DFT results

- rhombohedral NiAg2Cu4 (No. 160), under 15 GPa: EAM (force field) mean atomic volume 12.2 Å³/atom
- orthorhombic MoRuSi (No. 62): r²SCAN mean atomic volume 13.9 Å³/atom
- Hg2Be2SeTe3 (P3m1), +1.6% biaxial strain in the (10-10) plane: PET-OMAD-S (machine-learned potential) mean atomic volume 27.0 Å³/atom
- monoclinic Hg3Sn3Se4Te2 (No. 12): r²SCAN mean atomic volume 27.0 Å³/atom
- monoclinic Pb2Ti3O8 (No. 12): SevenNet-l3i5 (machine-learned potential) mean atomic volume 14.2 Å³/atom
- orthorhombic Sr3Zn2Sn2 (No. 71), +3% biaxial strain parallel to (001): GGA-PBEsol mean atomic volume 31.3 Å³/atom
- cubic silicon ditelluride (No. 205), -1.6% uniaxial strain parallel to [111]: HSE mean atomic volume 25.2 Å³/atom
- cubic Zr3P4 (No. 220): SCAN mean atomic volume 17.4 Å³/atom
- α-Ti (P63/mmc), +1% biaxial strain in the (11-20) plane: r²SCAN mean atomic volume 17.5 Å³/atom; vs experimental value: unstrained Ti (P63/mmc): volume = 17.66 Å³/atom (diffraction)
- trigonal HfWCN (No. 156): r²SCAN mean atomic volume 11.4 Å³/atom
- monoclinic La2Ag2Cu (No. 12): GGA-PBEsol mean atomic volume 23.8 Å³/atom
- AlGaSSe2 (Imm2): r²SCAN mean atomic volume 27.5 Å³/atom